First-principles data

Compound	Space group	Case	measured	Method	Remark	Result
hexagonal Laves phase Os2Y	-	-	-	HSEsol	-	magnetic moment 0.10 μ_B/atom
HgBaSe2	No. 26	-	a = 4.358, b = 14.881, c = 7.59 Å (153 K, diffraction, on the paper's own axes)	r2SCAN+rVV10	-	length of lattice vector a 4.374 Å; b lattice parameter 14.906 Å; c-axis lattice parameter 7.608 Å
zinc tungstate	No. 13	-	formation enthalpy = -1273.8 kJ/mol (monoclinic, 298 K)	r²SCAN	-	formation energy -2.14 eV/atom
CaC2-type gadolinium dicarbide	-	-	-	vdW-DF3-opt2	-	Gd spin moment 6.81 Bohr magnetons
CaB6	Pm-3m	-	-	r2SCAN+D4	-	stiffness matrix element C33 461 GPa; stiffness matrix element C44 46.3 GPa; stiffness matrix element C66 46.3 GPa
L12 Fe3Pt	Pm-3m	-	volume = 14.49 Å³/atom (diffraction)	optB88-vdW	-	atomic volume 13.0 Å³ per atom
PtGd	No. 62	-	-	AM05	-	Gd spin moment 6.95 Bohr magnetons
zircon-type gadolinium vanadate	-	-	-	r2SCANh	-	effective isotropic shear modulus μ 50.0 GPa; orientation-averaged Young's modulus 134 GPa; Poisson's ratio of a randomly oriented polycrystal 0.337; stiffness matrix element C11 246 GPa; stiffness matrix element C12 45.6 GPa; stiffness matrix element C13 87.3 GPa
L21 VRu2Ge	-	-	-	r2SCAN0	-	atomic volume 13.1 Å³ per atom
β-cadmium tellurite	-	-	CdTeO3 (amorphous): formation enthalpy = -618 kJ/mol	revTPSS	-	formation energy -1.12 eV/atom
cotunnite-type stannous chloride	No. 62	-	a = 7.793, b = 4.43, c = 9.207 Å (diffraction, on the paper's own axes)	vdW-DF3-opt2	-	length of lattice vector a 7.691 Å; b lattice parameter 4.376 Å; c-axis lattice parameter 9.170 Å
Sr2YbNbO6	P21/c	-	-	revPBE	-	Yb spin moment 0.83 Bohr magnetons
alpha-MoSi2	I4/mmm	-	shear modulus = 164.8 GPa (tetragonal, sample density 5.991 g/cm3, about 96% dense), Young's modulus = 407 GPa, Poisson's ratio = 0.165 (tetragonal), C11 = 417 GPa, C12 = 115 GPa (C11b, single crystal, 0 K values), C13 = 83.8 GPa	AM05	-	effective isotropic shear modulus μ 195 GPa; orientation-averaged Young's modulus 455 GPa; Poisson's ratio of a randomly oriented polycrystal 0.165; stiffness matrix element C11 423 GPa; stiffness matrix element C12 130 GPa; stiffness matrix element C13 99.5 GPa
Rb4GeP4S12	No. 15	-	-	r2SCANh	-	computed smallest valence-to-conduction band separation at the same k-point 3.29 eV
lanthanum phosphate	No. 14	-	band gap = 8.7 eV	revPBE+D3	-	computed smallest valence-to-conduction band separation at the same k-point 4.68 eV
Cs3Sb2Br9	P-3m1	-	-	r2SCAN-L	-	formation energy -1.30 eV/atom
copper iron selenide	No. 111	-	-	AM05	-	Fe spin moment 2.50 Bohr magnetons
TiCu2Rb2S4	No. 132	r2SCAN-optimized structure	-	DD-RSH-CAM with spin-orbit coupling	-	computed smallest valence-to-conduction band separation at the same k-point 3.95 eV
wittichenite (Cu3BiS3)	-	r2SCAN-optimized structure	optical gap = 1.4 eV (direct forbidden Tauc fit, optical absorption)	PBEsol-1/2	-	computed band-gap energy 2.02 eV
rhombohedral tetracesium lead hexabromide	-	-	optical gap = 3.94 eV (single crystal, 295 K, optical absorption)	B3LYP	-	computed band-gap energy 5.19 eV
BaSm2CuO5	Pnma	on the r2SCAN+U structure	-	HSE06	on the structure from r²SCAN+U, of the electrons alone, at long wavelengths	index of refraction 2.08; refractive index anisotropy (Δn) 0.0650
CuHgSe2O6	No. 14	-	-	revPBE+D3	-	length of lattice vector a 7.644 Å; b lattice parameter 10.473 Å; c-axis lattice parameter 7.440 Å; crystallographic angle β 94.55 degrees
rhenium monosilicide	No. 198	-	formation enthalpy = -52.718 kJ/mol	MACE-MPA-0 (a learned potential that was trained on PBE), at its own relaxed structure and not DFT's	-	formation energy -0.32 eV/atom
thallium tetrathiophosphate	No. 62	-	a = 8.733, b = 10.849, c = 8.959 Å (diffraction, on the paper's own axes)	LDA	-	length of lattice vector a 8.550 Å; b lattice parameter 10.396 Å; c-axis lattice parameter 8.796 Å